Computed values

- Ba2Cu3O4Cl2 (space group I4/mmm): GGA-PBE spin moment of Cu 0.43 μB [measured: ordered moment 0.58 μB (for Cu, 5 K, neutron powder diffraction)]
- CuSiO3·H2O (space group R-3): vdW-DF3-opt2 spin moment of Cu 0.60 μB
- distorted inverse spinel LiCuVO4: BLYP (remark: it relaxed far from the starting structure) spin moment of Cu 0.55 μB [measured: ordered moment 0.31 μB (for Cu, by neutron diffraction, on a single crystal)]
- Cu2O(SO4) (space group C2/m): HSE06+D3 spin moment of Cu 0.75 μB [measured: ordered moment 0.86 μB (monoclinic dolerophanite, for Cu, 1.5 K, neutron powder diffraction)]
- Cu4O3 (space group I41/amd): BEEF-vdW spin moment of Cu 0.44 μB [measured: ordered moment 0.46 μB (for Cu, on Cu²⁺, the only magnetic site, by neutron diffraction, on a natural single crystal)]
- CuCd(SeO3)2 (space group P21/c): vdW-DF3-opt2 spin moment of Cu 0.58 μB
- triclinic CuWO4 (space group P-1): r²SCAN+D3 spin moment of Cu 0.68 μB [measured: ordered moment 0.67 μB (triclinic cuproscheelite, for Cu)]
- Cs2CuCl4 (space group Pnma): MS2 spin moment of Cu 0.63 μB
- monoclinic CuF2: vdW-DF3-opt2 spin moment of Cu 0.61 μB [measured: ordered moment 0.75 μB (for Cu, at 1.9 K, by neutron diffraction, on a powder)]
- CuSO4·5H2O (space group P-1): vdW-DF2 spin moment of Cu 0.69 μB
- Tl-2212 (Tl2Ba2CaCu2O8): revPBE+D3 spin moment of Cu 0.00 μB
- santarosaite (CuB2O4): HSE06+D3 spin moment of Cu 0.76 μB
- Ba2CuTeO6 (space group C2/m): revPBE+D3 spin moment of Cu 0.54 μB
- chalcocyanite (CuSO4): r²SCAN+D4 spin moment of Cu 0.71 μB [measured: ordered moment 0.83 μB (for Cu, 4.2 K)]
- Rb2CuCl4 (space group Cmce): r²SCAN+D4 spin moment of Cu 0.58 μB
- Ca2CuO3 (space group Immm): rev-vdW-DF2 spin moment of Cu 0.24 μB [measured: ordered moment 0.09 μB (quasi one-dimensional corner-sharing Cu-O chain structure, single crystal, for Cu, zero-field muon spin relaxation)]